Calculated properties

| Compound | Symmetry | Case | experiment | Theory | Average volume per atom [A^3/atom] |
|---|---|---|---|---|---|
| β-Y2Si2O7 | C2/m | +1.5% biaxial strain in the (100) plane | unstrained Y2Si2O7 (C2/m): volume 12.91 Å³/atom (100 K, diffraction) | PET-OMAD-S (machine-learned potential) | 13.2 |
| CdZnSeTe | P3m1 | - | - | SCAN+rVV10 | 28.1 |
| RbCdP | P-6m2 | - | - | WC | 29.4 |
| Li2MgZnH6 | R3 | - | - | PET-OMat-S (machine-learned potential) | 9.0 |
| Ba2Al4Si3As | P-4m2 | - | - | PBEsol+D3 | 21.5 |
| Co4CuAgAl2 | Cmmm | - | - | hybrid DFT (HSE06) | 13.4 |
| Ti6AlInN2 | Fm-3m | - | - | DFT (r2SCAN) | 14.3 |
| LaHf3 | P-6m2 | - | - | DFT (PBEsol) | 23.9 |
| TiHfMoSi6 | P2 | - | - | optPBE-vdW | 14.9 |
| Ba3CoO6 | C2/m | - | - | MACE-MPA-0 (machine-learned potential) | 16.3 |
| Cu2IrZn | P4/mmm | - | - | SevenNet-0 (machine-learned potential) | 13.0 |
| VPd5 | Cmmm | - | - | WC | 14.2 |
| MgHfCuZn | Imm2 | - | - | DFT (r2SCAN) | 16.3 |
| Ca3La3AlGa2Si3 | C2 | - | - | DFT (r2SCAN) | 26.3 |
| Ta5Ti3C4 | Cm | - | - | DFT (r2SCAN) | 13.5 |
| CsHgBrICl | P2_1/m | - | - | PET-MAD-S 1.6 (machine-learned potential) | 43.2 |
| Al2Te2ClBr | Cm | - | - | PET-OMAD-S+D3(BJ) (machine-learned potential) | 28.6 |
| TiTa2CN2 | P-3m1 | - | - | AM05 | 10.3 |
| HfNb2Mo3 | Cmmm | - | - | MACE-MPA-0 (machine-learned potential) | 17.5 |
| GaBrI2 | C2/m | - | - | rVV10 | 39.5 |
| InAl3Bi4 | Cm | - | - | DFT (PBEsol) | 33.4 |
| AgTaPt2 | Pmm2 | - | - | PET-OMAD-S (machine-learned potential) | 15.8 |
| chalcopyrite AgGaSe2 | I-42d | - | volume 24.26 Å³/atom (diffraction) | DFT (PBEsol) | 24.2 |
| Li2ZnSnS3Se | P1 | - | - | DFT (r2SCAN) | 22.2 |